* Ba6Lu3MgHO9Br4 [Amm2]: HSEsol volume 19.4 Å³ per atom
* Pd3S8 [R-3]: r2SCAN volume 18.3 Å³ per atom
* Cu2MgSiSe3S [Cm]: r2SCAN volume 21.0 Å³ per atom
* Ca4Bi4WO13 [P4/m]: r2SCAN+rVV10 volume 18.5 Å³ per atom
* SnTeO4F2 [P-421m], no spin: r2SCAN+rVV10 volume 12.3 Å³ per atom
* U2Ni9Al [Immm]: PBEsol volume 13.0 Å³ per atom
* K3Ni5ZnAs6 [Imm2]: r2SCAN+rVV10 volume 19.8 Å³ per atom
* ilmenite-type MgMnO3: r2SCAN+U volume 9.7 Å³ per atom
* CsRhGeSeS3 [R-3]: r2SCAN volume 28.5 Å³ per atom
* AcAs [P6_3/mmc]: r2SCAN volume 34.1 Å³ per atom
* Mg7Be16N15 [C2/m]: SCAN volume 7.5 Å³ per atom
* CsInO2 [I-42d]: r2SCAN volume 21.0 Å³ per atom
* Ca7Cu8NiO16 [Amm2]: r2SCAN+U volume 11.7 Å³ per atom
* KLuTe2 [R-3m]: HSE06 volume 34.7 Å³ per atom
* Sc2IrTe6 [P-3m1]: r2SCAN+rVV10 volume 28.0 Å³ per atom
* Co2NiGa3 [P-3m1]: r2SCAN volume 11.8 Å³ per atom
* Hf2TeS3 [C2/m]: r2SCAN+rVV10 volume 25.2 Å³ per atom
* Zn2InAl3Se8 [P-4]: r2SCAN+rVV10 volume 24.6 Å³ per atom
* VPd7Al12 [P3m1], no spin: r2SCAN volume 16.0 Å³ per atom
* Sr2IrAl [R3m]: r2SCAN+rVV10 volume 32.6 Å³ per atom
* Bi3Te4 [R-3m]: r2SCAN+D4 volume 34.8 Å³ per atom
* MgGa2O4 [Pnma]: r2SCAN volume 9.5 Å³ per atom
* CoSn [P6_3/mmc]: r2SCAN volume 17.3 Å³ per atom
* CsSbSe2 [C2/c]: r2SCAN volume 41.6 Å³ per atom [experimental value: CsSbSe2 (P21/c): volume 35.65 Å³/atom (diffraction)]
* SiAs2O5 [P2_1]: HSEsol volume 15.0 Å³ per atom
* K2Ga6Sn7Sb4 [F-43m]: r2SCAN+rVV10 volume 31.7 Å³ per atom
* La2PtC [Cmcm]: r2SCAN volume 23.1 Å³ per atom
* Sr2CoAlO5 [Ima2]: r2SCAN volume 13.0 Å³ per atom
* LiCaYMg3N4 [P1]: r2SCAN volume 12.6 Å³ per atom
* Hf2GeSiO8 [P-1]: r2SCAN volume 10.0 Å³ per atom
* Li2AgAlAs2 [P4_2/nnm]: r2SCAN+rVV10 volume 18.2 Å³ per atom
* Ni3Pd4 [C2/m]: r2SCAN volume 13.3 Å³ per atom